Simulation summary

Au1 Sn2 Sr1 (space group Cmcm, orthorhombic) by SevenNet-0 (machine-learned potential) → atomic volume 28.6 Å3/atom
MnCoAl2 (space group P4/mmm) by rVV10 → atomic volume 12.2 Å3/atom
As1 Ga2 P1 (space group Cm, monoclinic), +3% biaxial strain in the (010) plane by GFN1-xTB (tight binding) → atomic volume 24.2 Å3/atom
NpBr3 (neptunium tribromide) (space group P63/m, hexagonal), +0.8% biaxial strain in the (0001) plane by CHGNet 0.3.0 (machine-learned potential) (remark: doubtful: it relaxed to a cell whose proportions differ from the given one's by over 8%) → atomic volume 32.9 Å3/atom [expt.: unstrained NpBr3 (P63/m): volume = 29.73 Å³/atom (diffraction)]
β-silicon nitride, -2.4% uniaxial strain along [0001] by GFN1-xTB (tight binding) → atomic volume 11.2 Å3/atom [expt.: unstrained Si3N4 (P63/m): volume = 10.39 Å³/atom (200 K, diffraction)]
CS2 (carbon disulfide) (space group P42/mnm, tetragonal), +2.25% biaxial strain in the (001) plane by vdW-DF → atomic volume 27.6 Å3/atom
Cd4 Mg1 S8 Zn3 (space group P3m1, trigonal), +1.6% uniaxial strain along [0001] by r²SCAN → atomic volume 23.0 Å3/atom
Hg1 In2 Pt3 (space group P4/mmm, tetragonal) by PET-OMAD-S (machine-learned potential) → atomic volume 17.3 Å3/atom
Ca3 S4 Sr1 (space group Cmmm, orthorhombic) by PET-OMat-S (machine-learned potential) → atomic volume 24.5 Å3/atom
BaCdPCl (space group R3m) by r²SCAN → atomic volume 30.1 Å3/atom
Hf3 O8 Ti1 (space group Pm-3m, cubic) by r2SCAN+D3(BJ) → atomic volume 10.2 Å3/atom
Cs3H2F (space group I4/mmm) by HSE06 → atomic volume 30.6 Å3/atom
TiSi2-type titanium digermanide, +1% uniaxial strain along [100] by HISS+SOC → atomic volume 15.6 Å3/atom [expt.: unstrained TiGe2 (Fddd): volume = 15.97 Å³/atom (diffraction)]
S8 Sn1 Ti2 Zr1 (space group P3m1, trigonal) by r2SCAN+rVV10 → atomic volume 21.4 Å3/atom
As1 Au1 Sr1 (space group P-6m2, hexagonal), +2.4% biaxial strain in the (0001) plane by HSE06 → atomic volume 26.0 Å3/atom
Bi1 Pb2 Se6 Ti1 (space group R-3, rhombohedral) by r²SCAN → atomic volume 28.6 Å3/atom
Cd5 Se7 Zn2 (space group R3m, rhombohedral), +1% biaxial strain in the (0001) plane by Stillinger-Weber (force field) → atomic volume 26.5 Å3/atom
Cu1 Lu3 O6 (space group P-1, triclinic), -3% uniaxial strain along [010] by PBEsol → atomic volume 12.0 Å3/atom
kesterite Cu2ZnGeTe4, at 6 GPa by vdW-DF2 → atomic volume 27.5 Å3/atom
Ba2SrO3 (space group C2/m), C2 order by LDA → atomic volume 18.9 Å3/atom
Co3 Cu2 Ni1 (space group P4mm, tetragonal), +1% biaxial strain in the (001) plane by PBEsol → atomic volume 10.8 Å3/atom
Bi8 Se3 (space group R-3m, rhombohedral) by r2SCAN+rVV10 → atomic volume 32.5 Å3/atom
Se3 Sn1 Sr1 (space group Pm-3m, cubic) by HSE06 → atomic volume 29.1 Å3/atom
MgCd2Hg2Te5 (space group I-4m2), +1% uniaxial strain along [001] by r²SCAN → atomic volume 35.1 Å3/atom